Calculated properties

| compound | symmetry | system | method | remark | computed energy band gap [eV] | experimental value |
|---|---|---|---|---|---|---|
| scandium oxide | R3m | - | PBEsol0 | - | 5.30 | Sc2O3 (Ia-3): band gap 5.9 eV (single crystal) |
| SnGeSSe3 | P3m1 | +2% uniaxial strain parallel to [1-100] | revPBE+D3(BJ) | doubtful: it relaxed to a cell whose proportions differ from the given one's by over 8% | 0.00 | - |
| monoclinic zirconia | P21/c | - | HSE06@PBE | - | 5.70 | band gap 5.5 eV |
| baddeleyite-type NbNO | - | - | HSE06@PBE | - | 3.09 | NbNO (P21/c): optical gap 2.1 eV (at an unstated temperature, on a film) |